PET-OMat-S (machine-learned potential) gives IrPtCu2Al4 (space group P3m1) a volume of 14.9 Å³ per atom.
r2SCAN+D3(BJ)-ATM predicts that orthorhombic HfSnO4 (space group Cmmm) has a mean electronic relative permittivity of 4.170 and a long-wavelength refractive index (mean over directions) of 2.042.
GGA-PBEsol gives GdGeO (space group C2/m) a magnetic moment of 0.00 μB per atom.
r2SCAN meta-GGA gives tetragonal PtNiAl2 (space group P4/mmm) a density of 9.773 g/cm³, a mean distance to the nearest neighbour of 2.537 Å, a lattice constant a of 2.959 Å, a lattice constant c of 5.974 Å and a shortest distance from Pt to another atom of 2.642 Å.
PET-MAD-S 1.6 (machine-learned potential) predicts that rhombohedral Sc4Zn3Al (space group R-3m) (remark: without LO-TO splitting) has a highest zone-center phonon of 289 cm⁻¹.
PET-OMAD-S (machine-learned potential) predicts that ReB2-type RuB2 has a volume of 8.8 Å³ per atom. As measured, RuB2 (Pmmn) has a volume of 8.97 Å³/atom (diffraction).
PET-MAD-S 1.6 (machine-learned potential) gives hexagonal Ti4InGeC2 (space group P-6m2) a bulk modulus of 129 GPa.
HSE06 hybrid DFT predicts that rhombohedral YBiO3 (space group R-3) (at 2 GPa) has a calculated smallest direct gap of 3.789 eV. Experimentally, YBiO3 (defective fluorite-type cubic, Fm-3m) has a smallest direct gap of 3.6 eV (film, spectroscopic ellipsometry and optical transmission).
GGA-PBEsol predicts that trigonal BaTa2F6 (space group P-31m) has an elastic constant C33 of 139.3 GPa, an elastic constant C44 of 43.83 GPa, a Poisson's ratio (Hill average) of 0.311, a longitudinal speed of sound in a polycrystal of 4.462 km/s, a transverse speed of sound in a polycrystal of 2.337 km/s and an elastic Debye temperature of 317.7 K.
r2SCAN meta-GGA gives monoclinic Pd4CuAuSn4 (space group C2/m) a formation energy of -0.35 eV per atom.
LAK gives tetragonal ordered CaSe0.5Te0.5 (space group P4/mmm) a formation energy of -1.94 eV per atom.
GGA-PBEsol predicts that orthorhombic Ba2CuO3 (space group Immm) (-0.5% [001] uniaxial strain) (remark: without LO-TO splitting) has a highest zone-center phonon of 480 cm⁻¹.
DFT-LDA predicts that cubic Be5Pt (space group F-43m) (under +2.25% shear between [001] and [110]) (remark: doubtful: so small a gap may close between the k-points) has a calculated band gap of 0.03 eV.
GGA-PBEsol predicts that orthorhombic LaPtGa2Al (space group Imm2) has a phonon-limited resistivity at 300 K of 29.0 μΩ cm.
GW (G₀W₀@HSE06) gives trigonal SrMg2AsSb (space group P3m1) a calculated band gap of 1.94 eV.
BEEF-vdW gives trigonal Cd2Ga2S5 (space group P-3m1) an electron effective mass of 0.17 electron masses.
M08-SO predicts that orthorhombic YSF (space group Pnma) has a calculated band gap of 6.43 eV.
GGA-PBEsol gives tetragonal Co4Ni5PtCu2 (space group I4/mmm) a calculated band gap of 0.00 eV.
r2SCAN+SOC gives orthorhombic TlIn3Br4 (space group Cmmm) (remark: doubtful) an electron effective mass of 0.29 electron masses.
rSCAN gives tetragonal Ba4PBiO (space group I4mm) a hole mass (harmonic mean over directions) of 0.305 m_e.
HSE06 hybrid DFT gives FePtNi2 (space group F222) a calculated band gap of 0.00 eV.
PET-OMat-S+D3(BJ) (machine-learned potential) predicts that orthorhombic CaSnSe3 (space group Pnma) has a volume of 25.4 Å³ per atom.
GGA-PBEsol gives monoclinic BaSr5S2Se4 (space group Cm) (remark: doubtful) an electron effective mass of 0.39 electron masses.
r2SCAN meta-GGA gives KH3N3C3O3Cl (space group R3m) a lowest optical phonon at the zone centre (negative if imaginary) of 35.42 cm⁻¹, a mean electronic relative permittivity of 2.138, a long-wavelength refractive index (mean over directions) of 1.462 and a birefringence (extraordinary less ordinary index) of -0.192.